Computed values

Formula  Symmetry  Case  lab value  Functional  Remark  Result
Fe3RhCo2  Pmma  +0.8% uniaxial strain along [001]  -  MACE-MPA-0 (machine-learned potential)  -  volume 12.4 Å³ per atom
La2YLuO6  P3m1  -3% biaxial strain in the (0001) plane  -  B3LYP  -  theoretical band gap 5.29 eV
Rh2NiCu  Cm  +1.5% uniaxial strain along [100]  -  LDA  -  lattice constant a 9.538 Å; lattice constant b 2.614 Å; lattice constant c 4.385 Å; density 11.29 g/cm³; mean distance to the nearest neighbour 2.535 Å; shortest distance from Cu to its first shell of neighbours 2.545 Å
zirconium niobium carbide ZrNbC2  P4/mmm  -  -  vdW-DF  -  volume 12.5 Å³ per atom
Zn3S2Se  P3m1  -  -  optB88-vdW  -  theoretical band gap 1.38 eV
Ge3Si3N8  R-3m  +2.4% uniaxial strain along [0001]  -  GGA-PBEsol  -  mean transverse strain -0.250 %
MnP-type WP  Pnma  -1% uniaxial strain along [100]  unstrained WP (Pnma): volume 14.39 Å³/atom (diffraction)  PET-MAD-S 1.6 (machine-learned potential)  -  volume 14.5 Å³ per atom
potassium iridium chromium fluoride K6IrCrF12  R-3m  -  -  GGA-PBE  -  mean electron mass 2.77 electron masses
Sr3ZrTiRuO9  P3m1  -1.6% uniaxial strain along [0001]  -  HSE  doubtful: the run may have ended in a false, metastable or unconverged electronic or spin state  largest spin moment on one atom 1.157 μB
BiYSbO4Br  I4/mmm  +1.5% biaxial strain in the (001) plane  -  GGA-PBEsol  -  volume 16.6 Å³ per atom
SnZrS2Se2  P3m1  +1% uniaxial strain along [1-100]  -  PBE+D3(BJ)  doubtful  hole mass (harmonic mean over directions) 0.312 m_e
YH2F  P4/mmm  -  -  r²SCAN  -  theoretical smallest direct gap 3.009 eV